Calculations on GeS [Pmc2<sub>1</sub>, No. 26] with r²SCAN+rVV10 yield a bulk modulus B<sub>0</sub> of 34 GPa. Experimentally, GeS (alpha-SnS type, Pnma) has a bulk modulus of 40.7 GPa.

With r²SCAN, we obtain for KNa<sub>2</sub>SrPd<sub>6</sub>B<sub>2</sub> [P6/mmm, No. 191] a bulk modulus B<sub>0</sub> of 63 GPa.

With r²SCAN+U, we obtain for VO<sub>2</sub> [C2/c, No. 15] a bulk modulus B<sub>0</sub> of 102 GPa. When VO2 (monoclinic M1, P21/c) is measured, the bulk modulus is 213 GPa (300 K, high-pressure powder XRD).

With r²SCAN, we obtain for ordered In<sub>0.25</sub>Al<sub>0.75</sub>P [Pmc2<sub>1</sub>, No. 26] a bulk modulus B<sub>0</sub> of 85 GPa.

Calculations on ZrTiNbN<sub>4</sub> [P2/m, No. 10] with r²SCAN yield a bulk modulus B<sub>0</sub> of 211 GPa.

With r²SCAN+rVV10, we obtain for TiNb3S6 [P6322] a bulk modulus B<sub>0</sub> of 101 GPa.

Calculations on PtCuAu<sub>6</sub> [Fm-3m, No. 225] with r²SCAN yield a bulk modulus B<sub>0</sub> of 167 GPa.

With r²SCAN+rVV10, we obtain for Cs<sub>2</sub>GaAlTe<sub>4</sub> [C2/c, No. 15] a bulk modulus B<sub>0</sub> of 21 GPa.

Calculations on 2H-TaS<sub>2</sub> with r²SCAN+rVV10 yield a bulk modulus B<sub>0</sub> of 54 GPa.

Calculations on Cs2Cu2TiGeO6 [P21/m] with r²SCAN+rVV10 yield a bulk modulus B<sub>0</sub> of 29 GPa.

Calculations on Ba<sub>2</sub>AgAsS [P6<sub>3</sub>/mmc, No. 194] with r²SCAN+rVV10 yield a bulk modulus B<sub>0</sub> of 51 GPa.

Calculations on Sc2Se3 [Fddd] with r²SCAN yield a bulk modulus B<sub>0</sub> of 52 GPa.

Calculations on Cu3Au-type MgPt<sub>3</sub> with GGA-PBEsol yield a bulk modulus B<sub>0</sub> of 212 GPa.

With r²SCAN+rVV10, we obtain for MgAl<sub>2</sub>SnSb<sub>4</sub> [I-4, No. 82] a bulk modulus B<sub>0</sub> of 49 GPa.

Calculations on InO5SbZn [#36] with r²SCAN yield a bulk modulus B<sub>0</sub> of 151 GPa.

With r²SCAN, we obtain for Sr<sub>2</sub>ZnO<sub>3</sub> [C2/c, No. 15] a bulk modulus B<sub>0</sub> of 91 GPa.